crystal	symmetry	case	theory	result	experiment
Ba6ThO8	Fm-3m	-	r²SCAN, harmonic	lowest optical phonon at Γ (negative if imaginary) by r2SCAN 25 cm⁻¹; highest phonon at Γ without the LO shift by r2SCAN 530 cm⁻¹; lowest phonon among the waves that double the cell (negative if imaginary) by r2SCAN 33 cm⁻¹; most imaginary phonon (negative, or 0 if there is none) by r2SCAN 0 cm⁻¹; top of the phonon spectrum by r2SCAN 530 cm⁻¹; mean phonon frequency by r2SCAN 189 cm⁻¹	-
B20 RhGe	-	-	r²SCAN, harmonic	lowest optical phonon at Γ (negative if imaginary) by r2SCAN 105 cm⁻¹; highest phonon at Γ without the LO shift by r2SCAN 284 cm⁻¹; lowest phonon among the waves that double the cell (negative if imaginary) by r2SCAN 59 cm⁻¹; most imaginary phonon (negative, or 0 if there is none) by r2SCAN 0 cm⁻¹; top of the phonon spectrum by r2SCAN 295 cm⁻¹; mean phonon frequency by r2SCAN 165 cm⁻¹	-
rhombohedral Sr2CuO2Cl	R-3m	element: Cu	r²SCAN, harmonic	lowest optical phonon at Γ (negative if imaginary) by r2SCAN 59 cm⁻¹; highest phonon at Γ without the LO shift by r2SCAN 648 cm⁻¹; lowest phonon among the waves that double the cell (negative if imaginary) by r2SCAN 34 cm⁻¹; most imaginary phonon (negative, or 0 if there is none) by r2SCAN 0 cm⁻¹; top of the phonon spectrum by r2SCAN 694 cm⁻¹; mean phonon frequency by r2SCAN 229 cm⁻¹	-
orthorhombic potassium vanadium oxide (KVO3)	Pbcm	-	r²SCAN, harmonic	lowest optical phonon at Γ (negative if imaginary) by r2SCAN 42 cm⁻¹; highest phonon at Γ without the LO shift by r2SCAN 1001 cm⁻¹; lowest phonon among the waves that double the cell (negative if imaginary) by r2SCAN 22 cm⁻¹; most imaginary phonon (negative, or 0 if there is none) by r2SCAN 0 cm⁻¹; top of the phonon spectrum by r2SCAN 1018 cm⁻¹; mean phonon frequency by r2SCAN 354 cm⁻¹	-
tetragonal sodium copper germanide (NaCuGe)	I4/mmm	-	r²SCAN, harmonic	lowest optical phonon at Γ (negative if imaginary) by r2SCAN 59 cm⁻¹; highest phonon at Γ without the LO shift by r2SCAN 249 cm⁻¹; lowest phonon among the waves that double the cell (negative if imaginary) by r2SCAN 32 cm⁻¹; most imaginary phonon (negative, or 0 if there is none) by r2SCAN 0 cm⁻¹; top of the phonon spectrum by r2SCAN 275 cm⁻¹; mean phonon frequency by r2SCAN 144 cm⁻¹	-
La2Si3O9	P63/m	-	r²SCAN, harmonic	lowest optical phonon at Γ (negative if imaginary) by r2SCAN 71 cm⁻¹; highest phonon at Γ without the LO shift by r2SCAN 1079 cm⁻¹; lowest phonon among the waves that double the cell (negative if imaginary) by r2SCAN 43 cm⁻¹; most imaginary phonon (negative, or 0 if there is none) by r2SCAN 0 cm⁻¹; top of the phonon spectrum by r2SCAN 1088 cm⁻¹; mean phonon frequency by r2SCAN 455 cm⁻¹	-
tetragonal CaGeN2	I-42d	-	r²SCAN, harmonic	lowest optical phonon at Γ (negative if imaginary) by r2SCAN 145 cm⁻¹; highest phonon at Γ without the LO shift by r2SCAN 785 cm⁻¹; lowest phonon among the waves that double the cell (negative if imaginary) by r2SCAN -39 cm⁻¹; most imaginary phonon (negative, or 0 if there is none) by r2SCAN -39 cm⁻¹; top of the phonon spectrum by r2SCAN 822 cm⁻¹	-
orthorhombic Ga2GeO5	Pnnm	-	r²SCAN, harmonic	lowest optical phonon at Γ (negative if imaginary) by r2SCAN 23 cm⁻¹; highest phonon at Γ without the LO shift by r2SCAN 948 cm⁻¹; lowest phonon among the waves that double the cell (negative if imaginary) by r2SCAN 48 cm⁻¹; most imaginary phonon (negative, or 0 if there is none) by r2SCAN 0 cm⁻¹; top of the phonon spectrum by r2SCAN 948 cm⁻¹; mean phonon frequency by r2SCAN 406 cm⁻¹	-
tetragonal SrCa2Mg intermetallic	P4mm	-	r²SCAN, harmonic	lowest optical phonon at Γ (negative if imaginary) by r2SCAN 84 cm⁻¹; highest phonon at Γ without the LO shift by r2SCAN 188 cm⁻¹; lowest phonon among the waves that double the cell (negative if imaginary) by r2SCAN 44 cm⁻¹; most imaginary phonon (negative, or 0 if there is none) by r2SCAN 0 cm⁻¹; top of the phonon spectrum by r2SCAN 188 cm⁻¹; mean phonon frequency by r2SCAN 113 cm⁻¹	-
ScGe	Cmcm	-	r²SCAN, harmonic	lowest optical phonon at Γ (negative if imaginary) by r2SCAN 118 cm⁻¹; highest phonon at Γ without the LO shift by r2SCAN 268 cm⁻¹; lowest phonon among the waves that double the cell (negative if imaginary) by r2SCAN 67 cm⁻¹; most imaginary phonon (negative, or 0 if there is none) by r2SCAN 0 cm⁻¹; top of the phonon spectrum by r2SCAN 276 cm⁻¹; mean phonon frequency by r2SCAN 186 cm⁻¹	-
orthorhombic Cu4Te5S	Pmmn	element: Cu	r²SCAN, harmonic	lowest optical phonon at Γ (negative if imaginary) by r2SCAN 38 cm⁻¹; highest phonon at Γ without the LO shift by r2SCAN 308 cm⁻¹; lowest phonon among the waves that double the cell (negative if imaginary) by r2SCAN 20 cm⁻¹; most imaginary phonon (negative, or 0 if there is none) by r2SCAN 0 cm⁻¹; top of the phonon spectrum by r2SCAN 310 cm⁻¹; mean phonon frequency by r2SCAN 116 cm⁻¹	-
hexagonal Li2Pt intermetallic	P6/mmm	-	r²SCAN, harmonic	lowest optical phonon at Γ (negative if imaginary) by r2SCAN -65 cm⁻¹; highest phonon at Γ without the LO shift by r2SCAN 498 cm⁻¹; lowest phonon among the waves that double the cell (negative if imaginary) by r2SCAN 40 cm⁻¹; most imaginary phonon (negative, or 0 if there is none) by r2SCAN -65 cm⁻¹; top of the phonon spectrum by r2SCAN 508 cm⁻¹	-
orthorhombic CaYZn4 intermetallic	Immm	-	r²SCAN, harmonic	lowest optical phonon at Γ (negative if imaginary) by r2SCAN -46 cm⁻¹; highest phonon at Γ without the LO shift by r2SCAN 209 cm⁻¹; lowest phonon among the waves that double the cell (negative if imaginary) by r2SCAN -35 cm⁻¹; most imaginary phonon (negative, or 0 if there is none) by r2SCAN -46 cm⁻¹; top of the phonon spectrum by r2SCAN 219 cm⁻¹	-
Ti8C2N3	R-3m	element: Ti	r²SCAN, harmonic	lowest optical phonon at Γ (negative if imaginary) by r2SCAN 218 cm⁻¹; highest phonon at Γ without the LO shift by r2SCAN 710 cm⁻¹; lowest phonon among the waves that double the cell (negative if imaginary) by r2SCAN 87 cm⁻¹; most imaginary phonon (negative, or 0 if there is none) by r2SCAN 0 cm⁻¹; top of the phonon spectrum by r2SCAN 710 cm⁻¹; mean phonon frequency by r2SCAN 387 cm⁻¹	-
hexagonal yttrium scandium germanide (Y3Sc2Ge3)	P6_3/mcm	-	r²SCAN, harmonic	lowest optical phonon at Γ (negative if imaginary) by r2SCAN 83 cm⁻¹; highest phonon at Γ without the LO shift by r2SCAN 264 cm⁻¹; lowest phonon among the waves that double the cell (negative if imaginary) by r2SCAN 66 cm⁻¹; most imaginary phonon (negative, or 0 if there is none) by r2SCAN 0 cm⁻¹; top of the phonon spectrum by r2SCAN 266 cm⁻¹; mean phonon frequency by r2SCAN 151 cm⁻¹	-
CuZnScTe3	C2/m	element: Cu	r²SCAN, harmonic	lowest optical phonon at Γ (negative if imaginary) by r2SCAN 40 cm⁻¹; highest phonon at Γ without the LO shift by r2SCAN 247 cm⁻¹; lowest phonon among the waves that double the cell (negative if imaginary) by r2SCAN 19 cm⁻¹; most imaginary phonon (negative, or 0 if there is none) by r2SCAN 0 cm⁻¹; top of the phonon spectrum by r2SCAN 259 cm⁻¹; mean phonon frequency by r2SCAN 126 cm⁻¹	-
chalcopyrite AgGaSe2	I-42d	-	r²SCAN+rVV10, harmonic	lowest optical phonon at Γ (negative if imaginary) by r2SCAN 19 cm⁻¹; highest phonon at Γ without the LO shift by r2SCAN 246 cm⁻¹; lowest phonon among the waves that double the cell (negative if imaginary) by r2SCAN 22 cm⁻¹; most imaginary phonon (negative, or 0 if there is none) by r2SCAN 0 cm⁻¹; top of the phonon spectrum by r2SCAN 268 cm⁻¹; mean phonon frequency by r2SCAN 140 cm⁻¹	highest zone-centre phonon 252.1 cm⁻¹ (polarised infrared spectroscopy)
chalcopyrite BeSnP2	-	-	r²SCAN+rVV10, harmonic	lowest optical phonon at Γ (negative if imaginary) by r2SCAN 105 cm⁻¹; highest phonon at Γ without the LO shift by r2SCAN 578 cm⁻¹; lowest phonon among the waves that double the cell (negative if imaginary) by r2SCAN 75 cm⁻¹; most imaginary phonon (negative, or 0 if there is none) by r2SCAN 0 cm⁻¹; top of the phonon spectrum by r2SCAN 599 cm⁻¹; mean phonon frequency by r2SCAN 308 cm⁻¹	-
monoclinic AuAsS	P2_1/m	-	r²SCAN+rVV10, harmonic	lowest optical phonon at Γ (negative if imaginary) by r2SCAN -21 cm⁻¹; highest phonon at Γ without the LO shift by r2SCAN 408 cm⁻¹; lowest phonon among the waves that double the cell (negative if imaginary) by r2SCAN -20 cm⁻¹; most imaginary phonon (negative, or 0 if there is none) by r2SCAN -21 cm⁻¹; top of the phonon spectrum by r2SCAN 421 cm⁻¹	-
ScGaO3	P63cm	-	r²SCAN, harmonic	lowest optical phonon at Γ (negative if imaginary) by r2SCAN 115 cm⁻¹; highest phonon at Γ without the LO shift by r2SCAN 718 cm⁻¹; lowest phonon among the waves that double the cell (negative if imaginary) by r2SCAN 68 cm⁻¹; most imaginary phonon (negative, or 0 if there is none) by r2SCAN 0 cm⁻¹; top of the phonon spectrum by r2SCAN 734 cm⁻¹; mean phonon frequency by r2SCAN 381 cm⁻¹	-
rhombohedral HgGa4Sb4Te	R3m	-	r²SCAN+rVV10, harmonic	lowest optical phonon at Γ (negative if imaginary) by r2SCAN 20 cm⁻¹; highest phonon at Γ without the LO shift by r2SCAN 225 cm⁻¹; lowest phonon among the waves that double the cell (negative if imaginary) by r2SCAN 9 cm⁻¹; most imaginary phonon (negative, or 0 if there is none) by r2SCAN 0 cm⁻¹; top of the phonon spectrum by r2SCAN 229 cm⁻¹; mean phonon frequency by r2SCAN 134 cm⁻¹	-
hexagonal zirconium aluminum nitride (Zr2AlN)	P6_3/mmc	element: Al	r²SCAN, harmonic	lowest optical phonon at Γ (negative if imaginary) by r2SCAN 78 cm⁻¹; highest phonon at Γ without the LO shift by r2SCAN 512 cm⁻¹; lowest phonon among the waves that double the cell (negative if imaginary) by r2SCAN 50 cm⁻¹; most imaginary phonon (negative, or 0 if there is none) by r2SCAN 0 cm⁻¹; top of the phonon spectrum by r2SCAN 525 cm⁻¹; mean phonon frequency by r2SCAN 272 cm⁻¹	-
C15 CaNi2	Fd-3m	-	r²SCAN, harmonic	lowest optical phonon at Γ (negative if imaginary) by r2SCAN 144 cm⁻¹; highest phonon at Γ without the LO shift by r2SCAN 236 cm⁻¹; lowest phonon among the waves that double the cell (negative if imaginary) by r2SCAN 99 cm⁻¹; most imaginary phonon (negative, or 0 if there is none) by r2SCAN 0 cm⁻¹; top of the phonon spectrum by r2SCAN 259 cm⁻¹; mean phonon frequency by r2SCAN 171 cm⁻¹	-
tetragonal zinc beryllium sulfide (Zn3BeS4)	I-42m	-	r²SCAN, harmonic	lowest optical phonon at Γ (negative if imaginary) by r2SCAN 105 cm⁻¹; highest phonon at Γ without the LO shift by r2SCAN 515 cm⁻¹; lowest phonon among the waves that double the cell (negative if imaginary) by r2SCAN 78 cm⁻¹; most imaginary phonon (negative, or 0 if there is none) by r2SCAN 0 cm⁻¹; top of the phonon spectrum by r2SCAN 551 cm⁻¹; mean phonon frequency by r2SCAN 258 cm⁻¹	-